Simulation summary

AgCdN (space group P-6m2, no. 187) by DFT-PBEsol (remark: without LO-TO splitting) → highest zone-center phonon frequency 607 cm-1
NiO (space group Fm-3m), +1.6% biaxial strain in the (110) plane, other dimensions held by rigid-ion Morse (force field) (remark: not the ground state) → energy relative to the unstrained cell 6.472 meV/atom, mean in-plane stress, positive in tension 6.765 GPa
Ti2Ta (space group P3m1, no. 156) by EAM (force field) → bulk modulus 132 GPa
rock-salt RbCl (space group Fm-3m, no. 225) by DFT (r2SCAN) (remark: without LO-TO splitting) → highest zone-center phonon frequency 120 cm-1; vs measured: RbCl (Fm-3m): highest zone-centre phonon = 118 cm⁻¹ (film, far-infrared transmission)
PdLiAl4 (space group R-3m), at 7.5 GPa by DFT-PBEsol → volume 16 Å³/atom
C, nanosheet by DFT-PBE → lowest optical phonon at the zone centre (negative if imaginary) 870.5 cm⁻¹
Ba2Ru2N3F3 (space group Fmm2, no. 42), -1.6% [100] uniaxial strain by PET-OMAD-S (machine-learned potential) → volume 19 Å³/atom
PtTiN2 (space group R-3m, no. 166), under 15 GPa pressure by PET-OMAD-S (machine-learned potential) → volume 10 Å³/atom
RuPdGe (space group P4/nmm, no. 129) by DFT (r2SCAN) (remark: doubtful) → net magnetic moment 0.4 μB/atom
HfNbN2 (space group C2/m, no. 12), +1.2% [100] uniaxial strain by PET-OMat-S (machine-learned potential) → energy relative to the unstrained cell 1.817 meV/atom, uniaxial stress, positive in tension 4.346 GPa
Sr2HfSnO6 (space group C2/m, no. 12) by MACE-MPA-0 (machine-learned potential) → lowest optical phonon at the zone centre (negative if imaginary) 74.14 cm⁻¹
AlN, +1.6% (11-20) biaxial strain by PBE+D3 → calculated band gap 4.1 eV; vs measured: unstrained AlN (wurtzite, P63mc): band gap = 6.2 eV (298 K)